Calculated properties

Formula; Symmetry; Functional; Result; lab value
Ba₂(C₃O₃N₃)(OCN); P-1; r²SCAN; "average Bader volume per Ba atom 24.8 Å3; average Bader volume per C atom 4.7 Å3; average Bader volume per O atom 15.5 Å3; average Bader volume per N atom 15.5 Å3"; -
YPd₄Sn₁₂; Im-3; r²SCAN; "imaginary part of the interband dielectric function at 0.5 eV 100; imaginary part of the interband dielectric function at 0.75 eV 76; imaginary part of the interband dielectric function at 1 eV 58; imaginary part of the interband dielectric function at 1.25 eV 52; imaginary part of the interband dielectric function at 1.5 eV 36; imaginary part of the interband dielectric function at 2 eV 31"; -
C₉H₁₄ClNO₄; P-1; r²SCAN+rVV10; average volume per atom 8.8 Å3/atom; volume 9.43 Å³/atom (293 K, diffraction)
U₃Tl₂Po₆; C2/m; r²SCAN+rVV10; size of the spin moment per uranium atom with spin-orbit interaction included 2.50 μ_B; -
Pd₄BiAs; P2₁/m; r²SCAN; "⟨q_Bader⟩(Pd) -0.16 e; ⟨q_Bader⟩(Bi) 0.45 e; ⟨q_Bader⟩(As) 0.19 e"; -
Ba(ClO₃)₂·H₂O; C2/c; r²SCAN; "EFG tensor eigenvalue Vzz for Ba -5.36 ×10²¹ V/m²; EFG asymmetry parameter η at the Ba site 0.77; absolute value of the nuclear quadrupole coupling constant of barium 30.6 MHz; Ba NQR frequency ν_NQR (highest line) 16.7 MHz; EFG tensor eigenvalue Vzz for H 4.00 ×10²¹ V/m²; EFG asymmetry parameter η at the H site 0.13"; -
rhombohedral polonium; -; r²SCAN+rVV10; density of states at the Fermi level with spin-orbit coupling 0.57 per eV per atom; -
Tl₂BaTiF₈; P2/m; r²SCAN; energy separation ΔE to the next valence band 0.64 eV; -
Zr₅SnP₂; I4/mcm; r²SCAN; "volume-normalised absorption cross-section of a small spherical particle in water over 400–700 nm 17 μm²/μm³; volume-normalised absorption cross-section of a small spherical particle in water over 700–1350 nm 5.6 μm²/μm³"; -
La₃AsTe₆; Cmc2₁; r²SCAN+rVV10; "⟨q_Bader⟩(La) 1.72 e; ⟨q_Bader⟩(As) 0.22 e; ⟨q_Bader⟩(Te) -0.90 e"; -
K₂LiTlSb₂; Ibam; r²SCAN+rVV10; "interband absorption onset energy 0.87 eV; αs (opaque sample) 64 %; T_lum (film thickness 10 nm) 46 %; hyperbolic spectral bandwidth Δ(ħω) 0.00 eV; average interband ε₂ between 800 and 2500 nm 5.2"; -
SrZnGa; P-6m2; r²SCAN; "shear modulus G 22.3 GPa; Young's modulus 56.3 GPa; Poisson ratio 0.26; mass per unit volume 4.95 g/cc; bulk modulus of elasticity 32.8 GPa; universal anisotropy index A^U 4.1"; -
Ba₃Ta₂Se₈; P2; r²SCAN+rVV10; "conduction-band density-of-states effective mass 0.47 mₑ; effective conduction band density of states (300 K) 8.2e+18 cm^-3; energy separation between the two lowest conduction bands 0.36 eV; mh 0.86 mₑ; mdh* 0.87 mₑ; valence band effective density of states Nv at 300 K 2e+19 cm^-3"; -
InAlTe₂; I-42d; r²SCAN+rVV10; "formation energy relative to the convex hull 93 meV atom⁻¹; cohesive energy (E_coh) 3.21 eV/atom; mass per unit volume 5.01 g/cc; E_form (SOC) -0.347 eV/atom"; -
Pd₂Ag₄Au₃; C2/m; r²SCAN; "EFG tensor eigenvalue Vzz for Pd 1.29 ×10²¹ V/m²; EFG asymmetry parameter η at the Pd site 0.67; absolute value of the nuclear quadrupole coupling constant of palladium 20.6 MHz; Pd NQR frequency ν_NQR (highest line) 5.76 MHz"; -
Sr₂LaRuO₆; P2₁/c; r²SCAN; "b-axis hole mass mh,b 2.3 mₑ; hole effective mass along the a axis 3.2 mₑ; mh* (⊥ ab plane) 32 mₑ"; -